Crystal; Space group; Case; Functional; Remark; Result; lab value
β-N2SZr2; -; -; r²SCAN; -; V/N 15 Å^3/atom; volume = 14.47 Å³/atom (diffraction)
GaSb (gallium antimonide); -; H_i defect; r2SCAN+rVV10; -; "partial atomic volume of a single added H atom 21.6 Å^3; change in total magnetic moment of the cell on adding one H atom 0.00 Bohr magnetons"; -
ZrSnTe4 (zirconium tin telluride); Cmc21; -; HSE; -; computed bandgap energy 0.7 eV; -
Gd-Mg-Sn compound GdMg2Sn; P4/mmm; -; r²SCAN; -; E_form -0.4 eV/atom; -
Sc5HfN6 (scandium hafnium nitride); C2/m; -; r²SCAN; -; V/N 11 Å^3/atom; -
AsBe2P3Sn2; C2; -; HSE; -; E_form -0.3 eV/atom; -
PdV2O6 (palladium vanadium oxide); C2/c; -; r2SCANh; -; magnetic moment per atom 0.0 Bohr magnetons per atom; -
Mo5Ge3 (molybdenum germanide); I4/mcm; -; GGA-PBEsol; -; "modulus of rigidity (G) 108 GPa; elastic modulus 281 GPa"; -
ZrCl (zirconium chloride); R-3m; (0001) surface, slab: large; the study of adsorption in BEEF-vdW (on RPBE's structures); -; σ(E_ads) of OOH from the BEEF-vdW ensemble 0.28 eV; -
Ba3CoNb2O9; P-3m1; neutral O vacancy, O-rich; r2SCAN+U; -; formation enthalpy 6.0 eV; -
Y-Sc-Au compound Y15ScAu16; Fm-3m; (110) surface; r²SCAN; -; surface energy per unit area 1.1 J m-2; -
Ba3SrLa8F32; P1; -; PBE0; without LO-TO splitting; ω_max(Γ) 436 cm⁻¹; -
Cd-Zn compound Cd2Zn; Fm-3m; -; r²SCAN; -; E_form 0.1 eV/atom; -
Hg8Zn3CoTe12 (mercury zinc cobalt telluride); P1; (110) surface; r2SCAN+rVV10; may be polar; surface energy per unit area 0.4 J m-2; -
BaSn3O4; P21/c; -; G₀W₀@r2SCAN, before the exciton; -; one-shot GW bandgap before subtracting the exciton binding energy 2.56 eV; -
CuTi4V7O28 (copper titanium vanadium oxide); P1; -; r²SCAN; -; V/N 16 Å^3/atom; -
Pb5Zr5O14; P1; (012) surface; r2SCAN+U+rVV10; -; surface energy per unit area 1.0 J m-2; -
1T-Te2Zr; -; -; HSE; -; computed bandgap energy 0.0 eV; -
HfZr2Pt9; P4/mmm; -; r²SCAN; -; B0 245 GPa; -
C2I5Y4; C2/m; -; r2SCAN+rVV10; -; "elongation of the Wulff polyhedron 1.82; equilibrium morphology flatness 1.191; area fraction of the dominant facet family in the Wulff shape 40 %; average surface energy γ_avg of the Wulff particle 0.32 J m-2; formation energy of a 5 nm nanoparticle -1.179 eV/atom; sphericity (Wulff construction) 0.81"; -
chalcopyrite P2SnZn; -; -; DD-r2SCANH with spin-orbit coupling; -; bandgap difference (lowest direct − fundamental, DD-r2SCANH) 0.00 eV; -
Zn2BeO3; Imm2; (100) surface; r2SCAN+rVV10; -; ionization potential (IP) 6.3 eV; -
C2STh2; C2/c; -; r²SCAN; -; V/N 19 Å^3/atom; -
K2S7Sb4; C2/c; -; r2SCAN+rVV10; -; B0 23 GPa; -